First-principles data

With PET-OMAD-S (machine-learned potential), we obtain for antiperovskite Sc3InN (Pm-3m, cubic) (under 1.5 GPa) a volume of 17.0 Å^3/atom. As measured, Sc3InN (Pm-3m) at ambient pressure has a volume of 17.60 Å³/atom (diffraction). Calculations on U4Ir4TlIn (P4/m) (+2.25% biaxial strain in the (001) plane) with DFT (r2SCAN) (remark: doubtful) yield a ΔE vs. the undeformed cell of 10.41 meV/atom and a mean biaxial stress (tension positive) of 3.461 GPa. Calculations on C5H5Cl3Hf (P21/m, monoclinic) (under 1.5 GPa) with HSE06+D3 yield an a-axis lattice constant of 6.336 Å, a b-axis lattice constant of 10.35 Å, a unit-cell parameter c of 6.545 Å, a crystallographic density D_x of 3.011 g/cm^3, a ⟨d_NN⟩ of 1.435 Å and a mean distance between the hafnium site and the 8 closest atoms of 2.399 Å. Calculations on C11H17NO3 (P1, triclinic) (under 2 GPa) with HSE06+D3(BJ) yield a theoretical VBM–CBM gap of 5.81 eV.